With PBEsol+SOC, we obtain for cubic Ni₃Ga (space group Pm3̄m) a N(E) within ~0.2 eV of E_F of 0.958 states/eV per atom, a largest single-site spin moment (m_max) of 0.257 Bohr magnetons and a maximum absolute m_orb over all atomic sites of 0.018 Bohr magnetons. With GGA-PBEsol, we obtain for orthorhombic Co₂Sn₃Pb (space group Fmm2) (at p = 2 GPa) a N(E) within ~0.2 eV of E_F of 0.528 states/eV per atom. With N12, we obtain for monoclinic Nb₆V (space group C2/m) a N(E) within ~0.2 eV of E_F of 1.459 states/eV per atom. With WC, we obtain for tetragonal TaZnAl₂ (space group I4̄m2) a N(E) within ~0.2 eV of E_F of 0.348 states/eV per atom and a mean carrier speed at the Fermi energy of 5.439 10⁵ m/s. Calculations on orthorhombic B₃AlN₃As (space group Amm2) (at p = 1.5 GPa) with GGA-PBEsol yield a N(E) within ~0.2 eV of E_F of 0.109 states/eV per atom. With r2SCAN+SOC, we obtain for Pd4InGaAl4 (space group C2/m) (-3% uniaxial strain along [001]) a N(E) within ~0.2 eV of E_F of 0.236 states/eV per atom, a strain energy per atom of 7.536 meV per atom and an axial stress under uniaxial loading (tensile positive) of -4.883 GPa. Calculations on YCu5As (space group P4/mmm) with LDA yield a N(E) within ~0.2 eV of E_F of 0.433 states/eV per atom. Calculations on tetragonal AgCu₂ (space group I4/mmm) with HSE yield a N(E) within ~0.2 eV of E_F of 0.228 states/eV per atom. Calculations on ZrRhPdPt (space group Pmmm) with HSE yield a N(E) within ~0.2 eV of E_F of 0.572 states/eV per atom, a mean carrier speed at the Fermi energy of 4.266 10⁵ m/s, a Hill-averaged shear modulus G_H of 103.4 GPa, a VRH Young's modulus of 268.4 GPa, a VRH Poisson's ratio of 0.298 and a polycrystalline P-wave velocity of 5.219 km/s. With HSE, we obtain for hexagonal Ba₂Zn₂SiPb (space group P6̄m2) (under +0.75% shear between [11̄00] and [112̄0]) a N(E) within ~0.2 eV of E_F of 0.236 states/eV per atom, a strain energy per atom of 0.172 meV per atom and a shear stress of 0.229 GPa. With PBEsol+SOC, we obtain for hexagonal Sc₃In (space group P6₃/mmc) a N(E) within ~0.2 eV of E_F of 1.947 states/eV per atom. Calculations on Nb (space group Im-3m) (+2% biaxial strain in the (001) plane, other dimensions held) with SG4 yield a N(E) within ~0.2 eV of E_F of 1.571 states/eV per atom, a mean carrier speed at the Fermi energy of 5.402 10⁵ m/s, a ħω_p (directional average) of 9.010 eV, a free-carrier plasma energy in the ab plane of 8.946 eV, a Drude plasma frequency for light polarized along c of 9.137 eV and a bulk resistivity × MFP, directional mean of 3.981 10⁻¹⁶ Ω m². Experimentally, unstrained Nb (Im-3m) has a plasma energy of 7.21 eV (from infrared Drude fit, optical), a plasma energy of 7.91 eV (from infrared Drude fit, optical) and a product of resistivity and mean free path of 3.72 10⁻¹⁶ Ω m² (the material constant of Mayadas et al.). With MS-B86bl, we obtain for hexagonal ZrNiGe (space group P6₃mc) a N(E) within ~0.2 eV of E_F of 0.264 states/eV per atom. Calculations on Ga4AlP2Sb3 (space group R3m) with GGA-PBEsol yield a N(E) within ~0.2 eV of E_F of 0.030 states/eV per atom. With MS-B86bl, we obtain for tetragonal Ni₇Al (space group I4/mmm) (ε_biax = -1.5% in the (100) plane) a N(E) within ~0.2 eV of E_F of 0.956 states/eV per atom, a near-E_F spin polarization of -57.77 % and a largest single-site spin moment (m_max) of 0.655 Bohr magnetons. Calculations on orthorhombic BiCuO₄ (space group Cmmm) (ε_biax = -0.5% in the (001) plane) with HSE yield a N(E) within ~0.2 eV of E_F of 0.211 states/eV per atom, a strain energy per atom of 0.380 meV per atom and a half-trace of the in-plane stress tensor (compression negative) of -1.242 GPa.